{"formula": "rhodium dioxide", "sg": "P42/mnm", "experiment": "RhO2 (P42/mnm): resistivity 80 μΩ cm (film, 295 K)", "xc": "DFT-PBEsol", "bulk resistivity at room temperature [μΩ cm]": 10.4}
{"formula": "YCu2", "sg": "Imma", "xc": "DFT-PBEsol", "bulk resistivity at room temperature [μΩ cm]": 25.9}
{"formula": "palladium diarsenide", "sg": "Pnnm", "xc": "DFT-r2SCAN", "bulk resistivity at room temperature [μΩ cm]": 17.6}
{"formula": "Ti4B2C2O", "sg": "P-3m1", "xc": "DFT-PBEsol", "bulk resistivity at room temperature [μΩ cm]": 13.2}
{"formula": "antiperovskite Nd3InN", "xc": "DFT-r2SCAN", "bulk resistivity at room temperature [μΩ cm]": 31.9}
{"formula": "LiPd2Cu2", "sg": "I4/mmm", "xc": "DFT-r2SCAN", "bulk resistivity at room temperature [μΩ cm]": 3.3}
{"formula": "Sc3As2Te", "sg": "P-3m1", "xc": "DFT-r2SCAN", "bulk resistivity at room temperature [μΩ cm]": 19.5}
{"formula": "Pd5B2", "sg": "C2/c", "experiment": "resistivity 26 μΩ cm (293 K)", "xc": "DFT-r2SCAN", "bulk resistivity at room temperature [μΩ cm]": 19.2}
{"formula": "CaRh3Ga2", "sg": "P6/mmm", "xc": "DFT-PBEsol", "bulk resistivity at room temperature [μΩ cm]": 23.8}
{"formula": "HoGa2", "sg": "P6/mmm", "xc": "DFT-r2SCAN", "bulk resistivity at room temperature [μΩ cm]": 30.3}
{"formula": "HfAl2Ge", "sg": "I4/mmm", "xc": "DFT-r2SCAN", "bulk resistivity at room temperature [μΩ cm]": 20.5}
{"formula": "SmNiP", "sg": "P63/mmc", "xc": "DFT-r2SCAN", "bulk resistivity at room temperature [μΩ cm]": 40.6}
{"formula": "YCo2Si2", "sg": "P4/nmm", "xc": "DFT-r2SCAN", "bulk resistivity at room temperature [μΩ cm]": 53.6}
{"formula": "Zr2TaBeB5", "sg": "P3m1", "xc": "DFT-r2SCAN", "bulk resistivity at room temperature [μΩ cm]": 8.6}
{"formula": "Sc6RhN4", "sg": "I4/mmm", "xc": "DFT-PBEsol", "bulk resistivity at room temperature [μΩ cm]": 16.0}
{"formula": "CoNiBe2", "sg": "Fm-3m", "xc": "DFT-PBEsol", "bulk resistivity at room temperature [μΩ cm]": 3.7}
{"formula": "Heusler ScNi2Sn", "sg": "Fm-3m", "xc": "DFT-r2SCAN", "bulk resistivity at room temperature [μΩ cm]": 42.1}
{"formula": "Hf3BeB5", "sg": "P-62m", "xc": "DFT-r2SCAN", "bulk resistivity at room temperature [μΩ cm]": 8.4}
{"formula": "ScZr3N4", "sg": "Pm-3m", "xc": "DFT-r2SCAN", "bulk resistivity at room temperature [μΩ cm]": 12.7}
{"formula": "potassium", "sg": "P63/mmc", "experiment": "K (Im-3m): resistivity 7 μΩ cm (273 K)", "xc": "DFT-r2SCAN", "bulk resistivity at room temperature [μΩ cm]": 3.4}
{"formula": "Nb3SiC3", "sg": "P63/mmc", "xc": "DFT-r2SCAN", "bulk resistivity at room temperature [μΩ cm]": 53.5}
{"formula": "PdPtSi", "sg": "P-62m", "xc": "DFT-PBEsol", "bulk resistivity at room temperature [μΩ cm]": 20.9}
{"formula": "NiCu3Zn2", "sg": "P4/mmm", "xc": "DFT-PBEsol", "bulk resistivity at room temperature [μΩ cm]": 3.4}
{"formula": "Y2Cu3Zn8Al6", "sg": "R-3m", "xc": "DFT-r2SCAN", "bulk resistivity at room temperature [μΩ cm]": 16.9}